Q: What does HSE06@PBE give for SiGeP2O (P21) (+1.5% biaxial strain in the (010) plane)?
A: The calculated bandgap is 2.10 eV.

Task: estimate the r2SCAN+D3(BJ) result for monoclinic STeW (Pm) (uniaxial strain ε = -1% along [010]).
Answer: electronic DOS in a window of about ±0.4 eV centered on the Fermi energy 0.242 states/eV per atom, E_strain 1.098 meV/atom and uniaxial stress σ (positive in tension) -1.509 GPa

Q: What does PBEsol give for cubic HfSe8Zr3 (P-43m) (at 0.5 gigapascals)?
A: The volume is 23.0 Å^3/atom.

Q: What does HSE06 give for cubic As4GaIn3 (P-43m)?
A: The calculated minimum direct band gap is 0.267 eV.
As measured, In0.75Ga0.25As (alloy, F-43m) has a band gap of 0.57 eV (12 K, band-to-band photoluminescence peak).

Q: What does PBEsol give for a sheet of NiO8Cl2 (remark: doubtful)?
A: The calculated bandgap is 1.41 eV.

Task: estimate the PBEsol result for Ba2AlTaO6 (P4/mmm).
Answer: E_f -3.11 eV/atom

Q: What does SevenNet-l3i5 (machine-learned potential) give for BaCaHf2O6 (Pm)?
A: The volume is 14.5 Å^3/atom.

Task: estimate the PBE result for rock-salt lead sulphide.
Answer: calculated minimum direct band gap 0.498 eV
As measured, it has a smallest direct gap of 0.41 eV (rocksalt, 300 K).

Task: estimate the PBE result for CrMoN2 (P-3m1) (+3% biaxial strain in the (0001) plane) (remark: doubtful).
Answer: volume 9.5 Å^3/atom

Q: What does r2SCAN+rVV10 give for Zr3NbMo2N6 (Cm)?
A: The electronic DOS in a window of about ±0.4 eV centered on the Fermi energy is 0.232 states/eV per atom.

Q: What does MACE-MPA-0 (machine-learned potential) give for MnFe2Pt3Ni6 (Pmm2)?
A: The Voigt–Reuss–Hill shear modulus is 96.94 GPa, the Young's modulus (Voigt–Reuss–Hill average) is 251.4 GPa, the ν_H is 0.297, the polycrystalline longitudinal sound velocity is 5.264 km s⁻¹, the polycrystalline transverse sound velocity is 2.830 km s⁻¹ and the Debye temperature Θ_D from the average sound velocity is 404.0 K.

Q: What does PBEsol give for GeSiO4 (C2221)?
A: The cell parameter a is 7.060 Å, the b lattice parameter is 7.065 Å, the length of lattice vector c is 7.000 Å, the ρ is 3.133 g/cm³, the average nearest-neighbor distance is 1.649 Å and the shortest Ge–neighbor distance in the first coordination shell is 1.743 Å.

Q: What does PET-MAD-S 1.6 (machine-learned potential) give for rhombohedral GaInO3 (R3c) (biaxial ε_∥ = -0.8%, (0001) plane)?
A: The lowest zone-centre optic mode frequency (negative when imaginary) is 144.5 cm^-1.

Task: estimate the PBE result for hexagonal cadmium(II) sulfide (P6_3mc).
Answer: electron effective mass 0.13 m_e
In experiments on CdS (phase not stated), the electron mass is 0.2 m_e (isotropic).

Task: estimate the PBEsol result for monoclinic NiRuSi2 (P2_1) (uniaxial strain ε = +2% along [010]).
Answer: E_strain 3.080 meV/atom and uniaxial stress σ (positive in tension) 4.139 GPa

Task: estimate the LDA result for orthorhombic AlNiTi (Amm2) (uniaxial strain ε = +2% along [010]).
Answer: electronic DOS in a window of about ±0.4 eV centered on the Fermi energy 1.010 states/eV per atom, near-E_F spin polarization 5.07 %, maximum atom-resolved spin moment 0.341 Bohr magnetons, E_strain 3.883 meV/atom and uniaxial stress σ (positive in tension) 4.780 GPa

Q: What does PET-OMat-S (machine-learned potential) give for ZrS2 (P42/nmc) (remark: doubtful: it includes the strain energy of another functional's geometry)?
A: The E_f is -1.33 eV/atom.
In experiments on ZrS2 (hexagonal, P-3m1), the formation enthalpy is -577.4 kJ/mol, or -1.995 eV/atom (298 K).

Q: What does PBE give for monoclinic Si4Ti3Zr (Pm) (biaxial ε_∥ = -2.4%, (100) plane)?
A: The calculated bandgap is 0.00 eV.

Task: estimate the r2SCAN result for trigonal NbS2Te2W (P3m1).
Answer: density of states at the Fermi level 0.789 states/eV per atom

Task: estimate the SevenNet-0 (machine-learned potential) result for rhombohedral ClCs2F (R-3m) (remark: without LO-TO splitting).
Answer: highest phonon wavenumber at q = 0 (without LO–TO splitting) 158 cm^-1

Q: What does mBJ give for defect chalcopyrite cadmium selenogallate (+4.5% biaxial (001) strain at constant perpendicular cell length)?
A: The calculated minimum direct band gap is 2.243 eV.
In the lab, unstrained CdGa2Se4 (thiogallate, I-4) shows a smallest direct gap of 2.32 eV (300 K, allowed transition, optical).

Task: estimate the r2SCAN result for tetragonal perovskite barium titanium oxide.
Answer: ρ 5.967 g/cm³, average nearest-neighbor distance 2.085 Å, cell parameter a 3.972 Å and length of lattice vector c 4.113 Å
When it is measured, the density is 5.9 g/cm³ and a = 3.994 Å (perovskite).

Q: What does PBEsol give for Ga2AlN3 (I-4m2)?
A: The lowest zone-centre optic mode frequency (negative when imaginary) is 173.3 cm^-1, the mean clamped-ion dielectric constant is 5.404, the zero-frequency electronic refractive index (directional average) is 2.325 and the n_e − n_o is -0.008.

Task: estimate the PBEsol result for trigonal S8Se2Zr5 (P-3m1) (remark: doubtful: the gap is so narrow that the bands may be inverted).
Answer: directional harmonic mean hole mass ⟨1/m_h*⟩⁻¹ 0.294 m_e

Q: What does PBE give for HfZrTi2O8 (I-4) (remark: without LO-TO splitting)?
A: The highest phonon wavenumber at q = 0 (without LO–TO splitting) is 751 cm^-1.

Q: What does optB88-vdW give for WMoTe4 (P-6m2)?
A: The electron effective mass is 0.50 m_e.

Task: estimate the PBEsol result for orthorhombic MoO6W (Amm2) (at 4.5 gigapascals) (remark: doubtful).
Answer: directional harmonic mean hole mass ⟨1/m_h*⟩⁻¹ 1.572 m_e

Task: estimate the SevenNet-0 (machine-learned potential) result for rhombohedral C2Ge3Si4Zr (R3m) (remark: doubtful: it includes the strain energy of another functional's geometry).
Answer: E_f 0.19 eV/atom

Q: What does MACE-MPA-0 (machine-learned potential) give for tetragonal PtRu3Si5Ti (P4mm)?
A: The E_f is -0.51 eV/atom.

Q: What does PBE give for hexagonal GaLi2Mg (P6_3/mmc)?
A: The E_f is -0.15 eV/atom.

Task: estimate the PBE result for orthorhombic MoSi8Ta2W (Cmm2) (biaxial ε_∥ = -3%, (100) plane).
Answer: volume 13.5 Å^3/atom

Q: What does PBEsol give for monoclinic Na6O8SnW (P2) (biaxial ε_∥ = +2.4%, (001) plane)?
A: The E_strain is 7.519 meV/atom and the average in-plane stress (σ_xx + σ_yy)/2 (tensile > 0) is 3.878 GPa.